Calculated properties

trigonal ordered In0.25Ga0.75P0.25As0.75 (P3m1) was studied in PET-OMat-S (machine-learned potential), where its heat of formation equals -0.28 eV per atom.
cubic TlY3 (Pm-3m) (+1.5% biaxial strain parallel to (111), zero out-of-plane strain) was studied in HSE06, where its lowest zone-center optical phonon frequency (negative if imaginary) equals 72.56 cm^-1.
Within r2SCAN, cubic AuH6Rb2Tl (Fm-3m) is found to have a volume per atom of 15.4 Å³ per atom.
Within mBEEF, tetragonal CoPd2Zn (P4mm) is found to have a net spin moment of 0.49 μB/atom.
rhombohedral Al3N7Sc4 (R3m) was studied in PBEsol (remark: doubtful: the gap is so narrow that the bands may be inverted), where its CBM effective mass equals 0.34 m_0.
Experiment gives unstrained Ca3OSi (Imma) a band gap of 0.87 eV (powder, diffuse reflectance). orthorhombic Ca3OSi (Imma) (-1% uniaxial strain parallel to [010]) was studied in HSE06, where its calculated lowest direct bandgap equals 0.531 eV, its energy relative to the unstrained structure equals 0.878 meV/atom and its tension-positive uniaxial stress equals -1.192 GPa.
triclinic Al2C6Cl10N2S4 (P-1) (+1% uniaxial strain parallel to [001]) was studied in LDA (remark: doubtful), where its CBM effective mass equals 2.26 m_0.
C16H12N8O2 (P-1) was studied in HSE06+D3, where its density ρ equals 1.547 g/cm³, its nearest-neighbor distance averaged over all atoms equals 1.165 Å, its a-axis length equals 5.323 Å, its b lattice parameter equals 7.729 Å, its c equals 9.328 Å and its mean bond length between the O site and its 2 nearest neighbours equals 1.358 Å.
Within PET-MAD-S 1.6 (machine-learned potential), MgScPt2Ga2 (P-3m1) is found to have a polycrystalline shear modulus in the Voigt-Reuss-Hill approximation of 44.77 GPa, a modulus of elasticity (Hill average) of 118.5 GPa, a c11 of 223.8 GPa, a c12 of 124.6 GPa, a c13 of 60.48 GPa and a c33 of 134.5 GPa.
rhombohedral Rh4ScZnZr2 (R-3m) was studied in PBEsol, where its electronic density of states near the Fermi level (within about 0.2 eV) equals 0.629 states/eV per atom.
tetragonal Al8Fe4Hf (I4/mmm) (under 2.5 GPa pressure) was studied in PBEsol, where its ΔV/V0 equals -1.635 %.
In the lab, BaSnO3 (cubic perovskite, Pm-3m) shows a band gap of 3.0 eV (indirect, approximate). rhombohedral barium stannate (BaSnO3) (R-3) was studied in HSE12s, where its calculated bandgap equals 4.66 eV.
Within optB88-vdW, monoclinic C4H10Se (P21) (under 4 GPa pressure) is found to have a direction-averaged hole mass mh (harmonic mean) of 3.998 m_0.
Within PBEsol, orthorhombic In2SSn (Pmn21) is found to have a heat of formation of -0.16 eV per atom.
Within HSE06, Cs3Rb2AuBiSb (R3m) is found to have a calculated lowest direct bandgap of 1.478 eV.
Within PBEsol+SOC, tetragonal Ge2Rh2U (I4/mmm) (+1.6% uniaxial strain parallel to [100]) is found to have a net spin moment of 0.00 μB/atom.